Mg2ZnCu3 (R-3m); DFT (LDA); volume 13.8 Å³/atom
monoclinic NbP4 (#15); DFT (r2SCAN); volume 17.4 Å³/atom
zinc-blende ZnS, -0.8% biaxial strain in the (110) plane; DFT (PBEsol); volume 19.0 Å³/atom; vs observed: unstrained ZnS (F-43m): volume = 19.78 Å³/atom (diffraction)
tetragonal Hf5BN4 (#87), at 3 GPa; DFT (PBEsol); volume 11.7 Å³/atom
chalcopyrite BeGeN2; optPBE-vdW; volume 9.5 Å³/atom
hexagonal ZrNb2AlC2 (#194); BEEF-vdW; volume 14.2 Å³/atom
tetragonal V3Ge (#123); hybrid DFT (HSE06); volume 13.2 Å³/atom; vs observed: V3Ge (Pm-3n): volume = 13.48 Å³/atom (diffraction)
triclinic Ag2HgBr2I2 (#1); DFT (r2SCAN); volume 35.1 Å³/atom
monoclinic RbKPb2S3 (#8); HISS; volume 33.3 Å³/atom
tetragonal zinc silicon nitride (#122), +1.2% biaxial strain in the (001) plane; DFT (r2SCAN); volume 10.4 Å³/atom
tetragonal AgCuIn2Te4 (#121), +1% biaxial strain in the (001) plane; r2SCAN+D3(BJ); volume 31.7 Å³/atom
cubic NbPd2Sn (#225); vdW-DF3-opt2; volume 17.1 Å³/atom